First-principles data

NaBaP (space group No. 189) by r2SCAN+rVV10 → phonon-renormalised electron mass (Fröhlich polaron) 0.473 m0, electron Fröhlich coupling constant α 1.09, large electron polaron binding energy 34.1 meV, Fröhlich αh 1.14, hole Fröhlich polaron binding energy E_pol 35.7 meV, mean LO-phonon energy ELO 31 meV
Sr2MgTeO6 (space group I4/m) by r2SCAN meta-GGA → mean atomic volume 12.4 Å³/atom
Zr3NbFe8 (space group No. 160) by r2SCAN, from the Fermi surface → average unscreened plasma frequency 3.28 eV
Bi2O3 (space group No. 164) by r2SCAN meta-GGA → mean atomic volume 15.3 Å³/atom [lab value: Bi2O3 (P-421c): volume = 16.88 Å³/atom (diffraction)]
Na2SbBr4 (space group No. 139) by DFT (PBE) → total magnetic moment per atom 0.00 μB per atom
Ni2PdB (space group No. 62), no spin by r2SCAN meta-GGA → ρ_calc 9.49 g cm⁻³, cohesive energy Ec 5.11 eV/atom, density of states at the Fermi level 0.576 per eV per atom
RbLiPdAs2 (space group No. 63) by r2SCAN meta-GGA → ρ_calc 4.90 g cm⁻³, signed distance to the hull of all other phases (positive above) 42 meV per atom, cohesive energy Ec 3.02 eV/atom
Ni3GaAl4Si (space group P3m1) by r2SCAN meta-GGA → ΔEf -0.46 eV/atom
Rb2MgCdI6 (space group No. 225) by r2SCAN+rVV10 → CBM effective mass 0.20 m0
SrAg2Br4 (space group No. 139) by r2SCAN meta-GGA → mean atomic volume 29.3 Å³/atom
ScNbIr2Bi2 (space group No. 122) by HSE06 hybrid DFT → computed bandgap energy 1.37 eV
WOsBe (space group Ima2) by PBEsol with the coupling to phonons → Sommerfeld coefficient 6.64 mJ/(mol K²)